DFT results

Crystal, Symmetry, System, Method, Result, lab value
rhombohedral Ga2Se3 (gallium sesquiselenide), "R-3m, No. 166", -, r2SCAN+rVV10, compression modulus 41 GPa, "Ga2Se3 (Cc): bulk modulus = 51 GPa (powder, high-pressure X-ray diffraction)"
antifluorite dimagnesium germanide, "Fm-3m, No. 225", -, the RPA on formation and cohesion (on r2SCAN's orbitals), RPA energy of formation ΔEf -0.38 eV atom⁻¹; cohesive energy E_coh from ACFDT-RPA 2.58 eV atom⁻¹, formation enthalpy = -103 kJ/mol (least negative of the published measurements)
Ta6Mo5Fe, Immm, (101) surface, r²SCAN, surface energy 3.12 J m-2, -
monoclinic Ti11La24PbO60, "Pm, No. 6", -, r²SCAN, mass per unit volume 5.56 g/cm3; formation energy with respect to competing phases 6 meV atom⁻¹; cohesive energy per atom 6.92 eV atom⁻¹, -